First-principles data

PBE gives defect chalcopyrite cadmium aluminum sulfide a mean electron effective mass of 0.26 electron masses.

r2SCAN+rVV10 gives barium indium hafnium oxide (BaIn<sub>2</sub>HfO<sub>6</sub>) in P4/mmm, No. 123 a mean electron effective mass of 0.63 electron masses.

Experimentally, Nb2O5 (α) has an electron mass of 4 m_e (oxygen-deficient, n-type, Seebeck effect). PBEsol predicts that B-diniobium pentoxide in C2/c, No. 15 (uniaxial ε_[010] = +1.6%, ε<sub>⊥</sub> = 0) has a mean electron effective mass of 1.18 electron masses.

PBEsol gives calcium cobalt selenide (CaCo<sub>2</sub>Se<sub>4</sub>) in Fd-3m, No. 227 a mean electron effective mass of 0.42 electron masses.

MS2 predicts that SnGeO4 in F-43m has a mean electron effective mass of 0.27 electron masses.

PBEsol predicts that InVO<sub>4</sub> (indium orthovanadate) in Cmmm, No. 65 has a mean electron effective mass of 0.81 electron masses.

In experiments on SrTiO3 (Pm-3m), the electron mass is 1.8 mₑ (roughly, a density-of-states mass, at light doping, below 9 K, from the electronic specific heat, on Nb-doped single crystals). RPBE gives cubic strontium titanium trioxide in Pm-3m, No. 221 a mean electron effective mass of 0.56 electron masses.

LDA gives TiSi<sub>3</sub>O<sub>8</sub> in R-3m, No. 166 (-2.25% biaxial (11-20) strain at constant perpendicular cell length) a mean electron effective mass of 2.83 electron masses.

LDA predicts that Y6InGaN8 in C2/m (+0.8% uniaxial strain along [010]) (remark: doubtful) has a mean electron effective mass of 0.31 electron masses.

PBEsol gives Ag<sub>2</sub>ZnC<sub>4</sub>N<sub>4</sub>S<sub>4</sub> in C2/c, No. 15 (uniaxial strain ∥ [100]: +0.75%) a mean electron effective mass of 1.22 electron masses.

LDA (VWN) predicts that 2H-MoTe2 in P63/mmc (at 0.5 GPa) has a mean electron effective mass of 0.48 electron masses.

PBE gives In4AlP5 in R3m a mean electron effective mass of 0.07 electron masses.

PBE predicts that silver lithium scandium chloride (Ag<sub>2</sub>LiScCl<sub>6</sub>) in Fm-3m, No. 225 (under 1.5 GPa) has a mean electron effective mass of 0.36 electron masses.

MS2 gives Y2GaInN4 in I-4m2 a mean electron effective mass of 0.22 electron masses.

mBJ gives aluminum lutetium oxide (AlLuO<sub>3</sub>) in P-3m1, No. 164 a mean electron effective mass of 0.46 electron masses.

GLLB-SC predicts that defect chalcopyrite ZnGa2Se4 in I-4 (+3% biaxial strain in the (001) plane) has a mean electron effective mass of 0.16 electron masses.